crystal  symmetry  method  result  experimental value
alpha-sodium azanide  -  HSE  calculated lowest direct bandgap 3.32 eV  -
TlBiO8N2  P2221, No. 17  r²SCAN+rVV10  calculated lowest direct bandgap 1.81 eV  -
KAcO2  R-3m  HSE  calculated lowest direct bandgap 5.05 eV  -
Bi2ZnRa2  Ibam, No. 72  HSE  calculated lowest direct bandgap 0.78 eV  -
PtHg2Cl7  P-1, No. 2  HSE  calculated lowest direct bandgap 1.67 eV  -
strontium hydride chloride  P4/nmm, No. 129  HSE  calculated lowest direct bandgap 5.07 eV  -
Li2SO4·H2O  P21  r²SCAN  calculated lowest direct bandgap 6.48 eV  -
BiMgSbO6  P42nm  HSE  calculated lowest direct bandgap 1.79 eV  -
BGGSe  P1, No. 1  HSE  calculated lowest direct bandgap 2.88 eV  BaGa2GeSe6 (R3): band gap = 2.38 eV
LaTeCl  P4/nmm, No. 129  HSE  calculated lowest direct bandgap 1.24 eV  -
LuNa3Br6  P21/c, No. 14  HSE  calculated lowest direct bandgap 5.55 eV  -
γ-copper monobromide  -  HSE  calculated lowest direct bandgap 2.20 eV  band gap = 3.0 eV
AgRb2SbCl6  P21/c, No. 14  HSE  calculated lowest direct bandgap 3.22 eV  -
BaTa2O6  P-31m  HSE  calculated lowest direct bandgap 6.13 eV  BaTa2O6 (tetragonal, P4/mbm): band gap = 3.8 eV
zircon-type tantalum orthoborate  -  HSE  calculated lowest direct bandgap 5.29 eV  -
GeSi6C7  Cmc21, No. 36  HSE  calculated lowest direct bandgap 3.49 eV  -
plumbous fluoride  Fm-3m, No. 225  HSE  calculated lowest direct bandgap 5.86 eV; calculated band gap with SOC 5.34 eV  band gap = 5.0 eV (CaF2 type, approximate), band gap = 5.0 eV (cubic)
InCl  Cmcm  r²SCAN+rVV10  calculated lowest direct bandgap 1.25 eV  -
cupric chromate  Cmcm, No. 63  r²SCAN+U  calculated lowest direct bandgap 0.87 eV  -
cesium trifluorostannate  R3m, No. 160  HSE  calculated lowest direct bandgap 4.13 eV  -
SnTi2PbO6  P4mm, No. 99  HSE  calculated lowest direct bandgap 3.07 eV  -
W2SCl2  Cmcm  HSE  calculated lowest direct bandgap 2.06 eV  -
ordered Cs0.5Li1.5O  P63/mmc, No. 194  r²SCAN  calculated lowest direct bandgap 3.06 eV  -
MgMo3S4  P-1  HSE  calculated lowest direct bandgap 2.00 eV  -